Simulation summary

- K2 O9 Si4 (space group P-1, #2): DD-r2SCANH theoretical band gap 9.11 eV
- ZnInGaO4 (space group P2/m): HSE06 theoretical band gap 3.02 eV; vs observed: ZnInGaO4 (R-3m): band gap = 3.5 eV (single crystal)
- ordered Mg0.5Zn0.5O (space group P3m1, #156): HSE06 theoretical band gap 3.54 eV; vs observed: Mg0.5Zn0.5O (alloy, P63mc): band gap = 4.5 eV (film)
- ErAgTe2 (space group P-421m): r2SCAN+rVV10 (remark: 4f levels left out) theoretical band gap 1.03 eV
- Rh48 V1 W23 (space group Pm, #6): r²SCAN theoretical band gap 0.00 eV
- Se4 Si1 Zn2 (space group I-42m, #121): r2SCAN+rVV10 theoretical band gap 2.66 eV
- Al2 S1 Se2 (space group Cc, #9): HSE06 theoretical band gap 3.72 eV
- N2 O3 Zr3 (space group Cmcm, #63), start: HSE06: GW (G0W0 from HSE06) theoretical band gap 4.73 eV